| Formula | Symmetry | Method | b-axis length [Å] | Unit-cell edge length c [Å] | ∠(a, c) [deg] | expt. |
|---|---|---|---|---|---|---|
| monoclinic TiS₃ | P2₁/m, no. 11 | HSE | 3.394 | 9.463 | 97.36 | a = 4.973, b = 3.405, c = 8.815 Å (powder XRD at room temperature, on the paper's own axes) |